DFT results

crystal	space group	case	lab value	functional	remark	result
triclinic lanthanum tantalum niobium oxide La2TaNbO8	P-1	-	-	HSE06	-	theoretical min. direct gap 5.224 eV
C10H8N2S	P-1	at 3 GPa	-	HSE06+D3(BJ)	-	theoretical min. direct gap 4.047 eV; directionally averaged hole effective mass (harmonic mean) 2.442 m₀
orthorhombic BeHg3STe3	Amm2	-	-	HSEsol	-	theoretical min. direct gap 0.398 eV
wurtzite InP	P63mc	-2.4% biaxial strain in the (10-10) plane, other dimensions held	InP (P63mc): band gap = 1.42 eV (nanostructure, 300 K, photoluminescence)	PBEsol	-	theoretical min. direct gap 0.848 eV
rhombohedral BaTl2Se2O8	R-3m	+5.4% shear strain between [0001] and [11-20]	-	HSE06	-	theoretical min. direct gap 5.565 eV; strain energy per atom 1.398 meV/atom; tangential stress 0.461 GPa
monoclinic Ca2WSeO8	P2/c	+2.25% uniaxial strain along [100]	-	PBEsol	-	theoretical min. direct gap 3.490 eV
tetragonal platinum monosulfide	P4_2/mmc	-	optical gap = 0.8 eV (298 K)	GW (G₀W₀@PBE)	-	theoretical min. direct gap 1.215 eV
orthorhombic POI3	Pmn2_1	+0.5% uniaxial strain along [001]	-	HSE06+D3	doubtful: the cell may not be fully relaxed	theoretical min. direct gap 3.301 eV; strain energy per atom 0.326 meV/atom
rhombohedral La3SeO3	R-3	-	-	HSE06	-	theoretical min. direct gap 0.966 eV
monoclinic Cd6S2Se3Te	Pm	-0.8% uniaxial strain along [001]	-	r²SCAN	-	theoretical min. direct gap 0.838 eV
rhombohedral magnesium titanium bromide MgTiBr6	R-3	-	-	HISS	-	theoretical min. direct gap 2.810 eV; directionally averaged hole effective mass (harmonic mean) 0.634 m₀; Hill shear modulus 18.29 GPa; Young's modulus E in the Hill approximation 43.81 GPa; second-order elastic constant C11 42.06 GPa; second-order elastic constant C12 6.79 GPa
orthorhombic aluminum gallium nitride Al5Ga3N8	C222	+1.5% uniaxial strain along [100]	-	DD-r2SCANH	-	theoretical min. direct gap 4.348 eV